Task: estimate the LDA result for LiCaCoH6 (space group F-43m).
Answer: computed bandgap 1.84 eV

Task: estimate the PET-OMat-S (machine-learned potential) result for monoclinic Ag2CdSnS4 (space group Pm, #6) (+1.5% uniaxial strain along [100]) (remark: without LO-TO splitting).
Answer: highest phonon wavenumber at q = 0 (without LO–TO splitting) 323 1/cm

Q: What does r²SCAN give for tetragonal TaN (space group I41md, #109) (+2.4% biaxial strain in the (001) plane)?
A: The lattice strain perpendicular to the (001) planes is -1.042 %.

Q: What does HSE06 give for tetragonal SiGe7 (space group P-4m2, #115)?
A: The computed bandgap is 0.81 eV.

Task: estimate the PET-MAD-S 1.6 (machine-learned potential) result for CuAu-ordered AgInSe2 (space group P-4m2).
Answer: volume per atom 27.9 Å³/atom
Experimentally, AgInSe2 (I-42d) has a volume of 27.27 Å³/atom (diffraction).

Task: estimate the optB88-vdW result for tetragonal Au4Cu (space group I4/mmm, #139).
Answer: volume per atom 16.7 Å³/atom

Q: What does r²SCAN give for monoclinic GeCu2O4 (space group C2/c, #15) (-1.2% uniaxial strain along [100]) (remark: without LO-TO splitting)?
A: The highest phonon wavenumber at q = 0 (without LO–TO splitting) is 789 1/cm.

Q: What does HSE06 give for orthorhombic Rh2Zr3Cd (space group Fmmm, #69)?
A: The θD from elastic constants is 266.6 K.

Q: What does PET-OMAD-S (machine-learned potential) give for hexagonal KCdP (space group P-6m2, #187)?
A: The elastic stiffness coefficient c44 is 9.85 GPa, the Poisson's ratio (Hill) is 0.259, the aggregate compressional wave velocity VP is 3.853 km/s, the shear sound speed (polycrystalline) is 2.197 km/s and the θD from elastic constants is 240.4 K.

Task: estimate the HSE06 result for hexagonal BaRh3B2 (space group P6/mmm, #191) (remark: doubtful: it includes the strain energy of another functional's geometry).
Answer: E_form -0.60 eV per atom

Task: estimate the LDA result for cubic IrNi (space group Pm-3m, #221) (on the lattice of IrAl) (remark: without LO-TO splitting).
Answer: highest phonon wavenumber at q = 0 (without LO–TO splitting) 190 1/cm

Task: estimate the r²SCAN+SOC result for rhombohedral Si5C2Ge3 (space group R3m, #160) (at 8 GPa).
Answer: electronic DOS in a window of about ±0.2 eV centered on the Fermi energy 0.129 states/eV per atom

Task: estimate the r²SCAN result for tetragonal CaRhAl5 (space group P4/mmm, #123).
Answer: electron-phonon resistivity at 300 K 16.1 μΩ cm

Q: What does r²SCAN give for AlB2-type ZrB2 (space group P6/mmm)?
A: The ab-plane electron-phonon resistivity at 300 K is 4.862 μΩ cm, the c-axis electron-phonon resistivity at 300 K is 5.921 μΩ cm, the λ is 0.126 and the average distance an electron travels between collisions at 300 K is 46.86 nm.
When it is measured, the resistivity is 9.2 μΩ cm (hexagonal).

Q: What does SOGGA give for trigonal Sn3Ge2Se10 (space group P-3m1, #164) (remark: doubtful: it includes the strain energy of another functional's geometry)?
A: The E_form is -0.23 eV per atom.

Q: What does PET-OMat-S (machine-learned potential) give for tetragonal Si2CGe (space group P-4m2, #115) (remark: without LO-TO splitting)?
A: The highest phonon wavenumber at q = 0 (without LO–TO splitting) is 631 1/cm.

Task: estimate the PBEsol+DMFT result for orthorhombic NbFeNiIn (space group Imm2, #44).
Answer: largest lasting magnetic moment of any d shell in the paramagnetic regime 1.391 μB and highest instantaneous on-site magnetic moment of the d electrons 2.076 μB

Task: estimate the PBEsol result for orthorhombic ScCo2CSi (space group Fmm2, #42).
Answer: electronic DOS in a window of about ±0.4 eV centered on the Fermi energy 0.537 states/eV per atom and highest zone-center phonon frequency of the computed cell 557.3 1/cm

Q: What does r²SCAN give for L12 FePt3 (space group Pm-3m) (+3% uniaxial strain along [110], other dimensions held) (remark: not the ground state)?
A: The total magnetic moment per atom is 1.20 μ_B/atom.
In the lab, unstrained FePt3 (disordered, Fm-3m) shows a saturation moment per atom of 1 μB (disordered by plastic deformation, 24.9 at.% Fe).

Q: What does PET-OMat-S (machine-learned potential) give for orthorhombic Y2Sc2GaN5 (space group Immm, #71)?
A: The lowest optical phonon frequency at Γ (imaginary shown as negative) is -170.7 1/cm.

Task: estimate the PBEsol result for trigonal SrHfP2O8 (space group P-3m1, #164).
Answer: effective mass of electrons 0.67 m_e

Task: estimate the HSE06 result for tetragonal Li2AgBiS4 (space group I-42m, #121).
Answer: effective mass of electrons 0.46 m_e

Q: What does HSE06 give for Cs3Rb3Au2Br4 (space group C2/m) (remark: doubtful: it includes the strain energy of another functional's geometry)?
A: The ΔH_mix relative to Rb3AuBr2 (Immm) and Cs3AuBr2 (Immm) is 4.332 meV per atom.

Task: estimate the PBEsol result for tetragonal Ba4H4IBr3 (space group I4mm, #107).
Answer: hole conductivity effective mass (directional harmonic mean) 0.827 m_e, Voigt–Reuss–Hill shear modulus 16.55 GPa, Young's modulus (Voigt–Reuss–Hill average) 42.38 GPa, elastic stiffness coefficient c11 63.70 GPa and elastic stiffness coefficient c12 18.09 GPa